Computed values

| Crystal | Space group | System | Theory | Result | measured |
|---|---|---|---|---|---|
| YOS | Cmce | - | r2SCAN meta-GGA | ΔH<sub>f</sub> -2.89 eV per atom | - |
| NaErP<sub>2</sub>S<sub>6</sub> | P-1 | (011) surface | the study of adsorption in HSE06+D4 (starting from r²SCAN+rVV10's structures) | adsorption energy E<sub>ads</sub> of CO calculated using HSE06 with the D4 dispersion correction -0.55 eV | - |
| zircon-type LuVO<sub>4</sub> | - | - | TASK | calculated difference between the minimum direct gap and the fundamental gap with the TASK functional 0.00 eV | - |
| BiSbTe | P3m1 | - | r²SCAN+rVV10 | ΔH<sub>f</sub> -0.14 eV per atom | - |
| Zr<sub>2</sub>InN | P6<sub>3</sub>/mmc | - | r2SCAN meta-GGA | ΔH<sub>f</sub> -1.23 eV per atom | - |
| zinc-blende GaAs | F-43m | - | r²SCAN+rVV10 | minimum swap energy ΔE<sub>swap</sub> over pairs of unlike atoms 2.66 eV | - |
| NbRuSb half-Heusler | - | - | r²SCAN+rVV10 | ΔH<sub>f</sub> -0.52 eV per atom | - |
| Ru2FeSi | Fm-3m | - | r2SCAN meta-GGA | ΔH<sub>f</sub> -0.46 eV per atom | - |
| Cs<sub>3</sub>Ta(O<sub>2</sub>)<sub>4</sub> | I-42m | - | r2SCAN meta-GGA | depth of the hole polaron level 2.61 eV; self-trapping energy for holes 1.22 eV; O-centered hole polaron level depth 2.61 eV | - |
| CeRuSn | C2/m | - | r²SCAN+rVV10 | ΔH<sub>f</sub> -0.69 eV per atom | - |
| AgMg<sub>15</sub>Si<sub>16</sub>O<sub>48</sub> | Cmm2 | - | HSEsol | cell volume per atom 8.0 Å3/atom | - |
| LiGeTaO<sub>5</sub> | C2/c | - | r2SCAN meta-GGA | cell volume per atom 12.5 Å3/atom | volume 12.59 Å³/atom (diffraction) |